MoN3Ti2 in P-3m1 was studied in PBE, where its density ρ equals 6.628 g/cm³, its mean nearest-neighbour (NN) spacing equals 2.126 Å, its a equals 2.989 Å and its cell parameter along the c axis equals 7.568 Å.
InO4ScZn in R3m (-2.4% uniaxial strain along [11-20], other dimensions held) was studied in PBE0, where its calculated energy gap equals 4.26 eV.
When GaN (F-43m) at ambient pressure is measured, the highest zone-centre phonon is 552 cm⁻¹. cubic gallium(III) nitride (at 6 GPa) was studied in PBEsol (remark: without LO-TO splitting), where its maximum zone-center phonon frequency (no LO-TO splitting) equals 558 1/cm.
N4SiZr2 in I-42d was studied in PET-MAD-S 1.6 (machine-learned potential), where its volume per atom equals 12.6 Å^3/atom.